Simulation summary

| Crystal | Space group | System | experiment | Method | Remark | E_f [eV/atom] |
|---|---|---|---|---|---|---|
| KYSiSe4 | P21 | - | - | r2SCAN | - | -1.4 |
| SrCF | C2/m | - | - | vdW-DF3-opt1 | doubtful: it includes the strain energy of another functional's geometry | -2.1 |
| Lu2Sc4Al2N | I4/mmm | - | - | r2SCAN+SOC | - | -0.7 |
| AlNi2Ta | Fm-3m | - | - | HSE06 | doubtful: it includes the strain energy of another functional's geometry | -0.5 |
| Rh2SrSiAs | I4mm | - | - | r2SCAN+D3(BJ) | - | -1.0 |
| CaTiF6 | Fm-3m | - | - | BEEF-vdW | doubtful: it includes the strain energy of another functional's geometry | -3.8 |
| Al6CuRh5 | Immm | - | - | r2SCAN | - | -1.0 |
| CoRuSc4 | I422 | - | - | PBEsol | - | -0.3 |
| ZrMgSb | I4/mmm | - | - | PET-OMat-S (machine-learned potential) | - | -0.5 |
| Bi2IrSc4 | I4/mcm | - | - | MACE-MPA-0 (machine-learned potential) | - | -0.7 |
| NaRbSe | P4/nmm | - | - | PET-OMAD-S (machine-learned potential) | - | -1.1 |
| Ba3Bi2S8 | P-3m1 | - | - | PET-OMat-S (machine-learned potential) | - | -0.8 |
| MoWNbSe6 | Cm | - | - | OFR2 | doubtful: it includes the strain energy of another functional's geometry | -0.8 |
| AgCNS | C2/c | - | formation enthalpy 88 kJ/mol (298 K) | PBEsol | - | 0.3 |
| AsO2 (arsenic dioxide) | Pnma | two-dimensional crystal, 1 layer | - | r2SCAN+D3(BJ) | - | -1.1 |
| Al3Ni5 | Cmmm | - | - | LDA | doubtful: it includes the strain energy of another functional's geometry | -0.6 |